Computed values

NaLaGeO4 in P4/nmm, on the lattice of NaLaHfO4 by DFT-PBEsol (remark: without LO-TO splitting) → maximum zone-center phonon frequency (no LO-TO splitting) 760 1/cm
ordered PbCdS₁.₅Te₀.₅ in Cm, No. 8, under uniaxial strain of +1.6% in the [010] direction, other dimensions fixed by DFT-r2SCAN (remark: doubtful: this method may have relaxed the cell to another structure than the given one; without LO-TO splitting) → maximum zone-center phonon frequency (no LO-TO splitting) 228 1/cm
CuSbTe₂ in Pnma, No. 62 by PBEsol+D3(BJ) → computed minimum vertical band gap 0.556 eV
GaScZnSe₂STe in P1, No. 1 by DFT-r2SCAN → CBM effective mass 0.79 m_0
CdBeSSe in Pmm2, No. 25 by DFT-PBEsol → formation energy from the elements -0.7 eV atom⁻¹
ordered GeS₀.₅Se₀.₅Te in P3m1, No. 156, with the lattice vectors of Sn₂SSeTe₂ by BEEF-vdW (remark: doubtful: it relaxed to a cell whose proportions differ from the given one's by over 8%) → mean density of states in a window of roughly ±0.2 eV centred on EF 0.791 states/eV per atom
AgCuSc2S4 in I-42m by DFT-PBEsol → computed band gap Eg 1.4 eV
ordered Cd₀.₇₅Mg₀.₂₅S₀.₂₅Te₀.₇₅ in R3m, No. 160 by DFT (LDA) → CBM effective mass 0.08 m_0
ordered In₀.₄Al₀.₆As₀.₂Sb₀.₈ in R3m, No. 160 by r2SCAN+SOC → formation energy from the elements -0.3 eV atom⁻¹
Al₂CO in R3̄m, No. 166, (101̄0)-plane biaxial strain: +1.5% by GW (G0W0@r2SCAN) → computed minimum vertical band gap 1.942 eV
Pt₃Si₂ in P3̄m1, No. 164 by DFT (LDA) → formation energy from the elements -0.5 eV atom⁻¹
ZnCdPbMgTe₄ in P2/m, No. 10 by WC → computed band gap Eg 0.0 eV
ordered In₀.₂₅Ga₀.₂₅Al₀.₅P₀.₅Sb₀.₅ in P2, No. 3 by TASK → directionally averaged hole effective mass (harmonic mean) 0.244 m_0
PtNbS₃Se in Pm, No. 6 by HSE06+D3(BJ) → average volume per atom 18 Å^3/atom
In₃Sc₂LaTe₆ in Cm, No. 8 by DFT-PBEsol → formation energy from the elements -0.9 eV atom⁻¹
Fe₄MnSc in F4̄3m, No. 216 by DFT (LDA) → magnetic moment 1.7 Bohr magnetons per atom
Si2CGe in Pmm2 by optB86b-vdW → average volume per atom 16 Å^3/atom
PtCd₂O₄ in Pbam, No. 55 by revM11 → computed minimum vertical band gap 8.081 eV
NiPt in R3̄m, No. 166, with the lattice vectors of CuNi by DFT-PBEsol → mean density of states in a window of roughly ±0.2 eV centred on EF 1.313 states/eV per atom, mean Fermi velocity ⟨vF⟩ 3.831 10⁵ m/s, spin polarization near EF -47.91 %, largest single-site spin moment (m_max) 0.604 μB; vs lab value: unstrained Ni0.5Pt0.5 (alloy, Fm-3m): ordered moment 0.28 μB (for Ni, magnetic diffuse neutron scattering)
Al₄Ru₅Ta in P4/mmm, No. 123 by DFT-PBEsol → mean density of states in a window of roughly ±0.2 eV centred on EF 0.585 states/eV per atom
α-Sr2VO4 in I4/mmm, +3% biaxial strain in the (001) plane by optB88-vdW → mean density of states in a window of roughly ±0.2 eV centred on EF 0.451 states/eV per atom, spin polarization near EF 85.74 %, largest single-site spin moment (m_max) 0.723 μB
Sn₂In₂AuSb in R3̄m, No. 166 by PET-OMAD-S (machine-learned potential) → average volume per atom 25 Å^3/atom
Zn4Pb2Se4TeS in Cm, on the lattice of Zn4Hg2Se4TeS by DFT-r2SCAN → lowest optical phonon frequency at Γ (imaginary shown as negative) 19.91 1/cm
V₂NbSiC₄ in P3m1, No. 156 by rSCAN (remark: doubtful: it includes the strain energy of another functional's geometry) → formation energy from the elements 0.0 eV atom⁻¹
AuIrTi₄ in P4/mmm, No. 123 by DFT-PBEsol → formation energy from the elements -0.5 eV atom⁻¹
Hg₅CdSe₂Te₄ in C2, No. 5 by Stillinger-Weber (force field) → shear modulus (VRH average) 16.67 GPa, VRH-averaged elastic modulus E 44.55 GPa, maximum zone-centre phonon frequency ω_max of the modelled cell 220.4 1/cm, enthalpy of mixing ΔH_mix from the I4̄m2 end members Hg₃SeTe₂ and Cd₃SeTe₂ -4.447 meV/atom, Poisson's ratio from the Hill-averaged bulk and shear moduli 0.336, polycrystalline longitudinal elastic wave velocity vl 2.947 km s⁻¹
ScLiSSe in P3m1, No. 156 by PET-OMat-S (machine-learned potential) → shear modulus (VRH average) 13.93 GPa, VRH-averaged elastic modulus E 38.08 GPa, C11 95.82 GPa, C12 29.70 GPa, C13 26.06 GPa, C33 76.60 GPa
CuMo in P2₁/m, No. 11 by DFT-PBEsol → average volume per atom 13 Å^3/atom
PtZrS₃Te in P3m1, No. 156, (0001)-plane biaxial strain: -1% by r2SCAN+D3(BJ) → strain energy 2.353 meV/atom, mean in-plane stress (negative in compression) -1.644 GPa
LiHSe in Cc, No. 9, uniaxial strain ε = +1.6% along [001] by DFT-HSE06 → average volume per atom 18 Å^3/atom
SrPdSi3 in I4mm by OFR2 → average volume per atom 18 Å^3/atom
ZnPdLaGe₂ in I4̄m2, No. 119 by BEEF-vdW → formation energy from the elements -0.7 eV atom⁻¹